Simulation summary

[r2SCAN+rVV10] trigonal yttrium indium nitride (Y9In3N2) (P-3m1, no. 164): elongation of the equilibrium shape = 1, flatness of the equilibrium shape = 1.08, share of the equilibrium shape on its main form of face = 35 %, mean surface energy of the equilibrium shape = 1.27 J/m², formation energy of a 5 nm particle = -0.695 eV per atom, sphericity of the equilibrium shape = 0.95
[DFT (r2SCAN)] monoclinic La-Ir compound La4Ir11 (C2/m, no. 12): magnetic moment = 0.00 μB/atom
[DFT (PBEsol)] hexagonal Zr4SnB2N2 (P-6m2, no. 187): formation energy = -1.31 eV/atom
[rev-vdW-DF2] triclinic ReTe2 (rhenium ditelluride) (P-1, no. 2): magnetic moment = 0.00 μB/atom
[r2SCAN+U] orthorhombic lutetium cobalt vanadium oxide (Lu6CoV5O24) (F222, no. 22): largest atomic moment = 2.39 μB, magnetisation = 0.10 T, lead of parallel spins over the best other order = 5 meV per magnetic atom
[DFT (r2SCAN)] tetragonal zinc gallium tin phosphide (ZnGa2SnP4) (I-4, no. 82): magnetic moment = 0.00 μB/atom
[DFT (r2SCAN)] chalcopyrite BeGeN2: density = 4.95 g/cm³, energy above competing phases = 6 meV/atom, cohesive energy = 5.07 eV/atom
[DFT (r2SCAN)] rhombohedral indium hafnium nitride (In3Hf6N4) (R3m, no. 160), (0001) surface plane: surface energy = 0.43 J/m2
[hybrid DFT (HSE06)] triclinic Sb20S3F54 (P1, no. 1): calculated least direct gap = 4.15 eV, calculated band gap with spin-orbit coupling = 4.08 eV
[r2SCAN+rVV10] Th9O10Te8 (I4/mmm): density = 9.57 g/cm³, energy above competing phases = 7 meV/atom, cohesive energy = 6.99 eV/atom
[DFT (r2SCAN)] IrInSi3P4 (P1): shear modulus = 80 GPa, Young's modulus = 195 GPa
[DFT (r2SCAN)] cubic hafnium lead boride (Hf3PbB) (Pm-3m, no. 221): bulk modulus = 127 GPa
[hybrid DFT (HSE06)] tetragonal sodium gold oxide (Na3AuO3) (P42/mnm, no. 136): calculated band gap = 3.62 eV
[DFT (PBEsol)] (1 0 -3) monoclinic ZrGe7O16 surface (C2, no. 5) (remark: perhaps lowered by a distortion): surface energy = 1.00 J/m2
[DFT (r2SCAN)] cubic Nb-Al compound NbAl12 (Im-3, no. 204): bulk modulus = 82 GPa
[the study of doping limits (r2SCAN, against HSE06's band edges)] cubic Ag2O (silver(I) oxide) (Fd-3m, no. 227): n-type doping limit below the conduction-band bottom = 0.16 eV
[DFT (r2SCAN)] monoclinic titanium tantalum rhenium nitride (TiTa5Re10N24) (C2/m, no. 12) (remark: the magnetic order is undecided): magnetic moment = 0.00 μB/atom
[DFT (r2SCAN)] ZrAlSi (Cmcm), (021) surface: work function = 4.07 eV
[DFT (r2SCAN)] Ti3GeO8 (C222): shear modulus = 69 GPa, Young's modulus = 185 GPa
[DFT (r2SCAN)] (2 2 -1) monoclinic Hf-Mo compound HfMo7 surface (C2/m, no. 12): work function = 4.46 eV
[r2SCAN+rVV10] Rb2Na3InO4 (Pnnm): shear modulus = 25 GPa, Young's modulus = 65 GPa
[DFT (r2SCAN)] tetragonal zirconium aluminum germanide (ZrAl2Ge) (I4/mmm, no. 139), (1 1 6) surface plane: work function = 4.17 eV
[DFT (r2SCAN)] (0001) hexagonal Ni4As3P2 surface (P-6m2, no. 187): adsorption energy of whole H2S in r2SCAN = -0.13 eV
[hybrid DFT (HSE06)] NdPaO4 (P4/mmm) (remark: 4f levels left out): calculated band gap = 3.82 eV
[r2SCAN, against HSE06's band edges] monoclinic scandium gallium oxide (ScGa3O6) (Cm, no. 8), H at an interstitial site: defect's donor level, below the conduction-band bottom = 0.43 eV, defect's acceptor level, above the valence-band top = 4.17 eV, defect's deepest level, from the nearer band edge = 0.43 eV, formation energy of interstitial H⁺ at the valence-band top, from H2 gas = -2.14 eV
[DFT (r2SCAN)] U16Zr16C31 (R3m), no spin: formation energy = -0.61 eV/atom
[DFT (r2SCAN)] orthorhombic Ni6GaGe2Sb (Pmc21, no. 26): bulk modulus = 160 GPa
[DFT (r2SCAN)] cubic V (vanadium) (Im-3m, no. 229): density = 6.38 g/cm³, energy above competing phases = -1 meV/atom, cohesive energy = 4.65 eV/atom, states at Fermi level = 1.67 per eV per atom [observed: density = 6110 kg/m³ (bcc, 292 K), cohesive energy = 510 kJ/mol]
[r2SCAN+rVV10] tetragonal zirconium selenide (ZrSe) (I41md, no. 109): calculated band gap = 0.00 eV
[r2SCAN+rVV10] orthorhombic CuInSe2 (copper indium diselenide) (Pbam, no. 55): volume = 24.3 Å³/atom [observed: CuInSe2 (I-42d): volume = 24.24 Å³/atom (diffraction)]
[DFT (r2SCAN)] monoclinic sodium copper molybdenum oxide (Na7CuMo4O16) (P2/m, no. 10): volume = 13.0 Å³/atom
[DFT (r2SCAN)] orthorhombic iron boride (Fe4B3) (Immm, no. 71): volume = 8.8 Å³/atom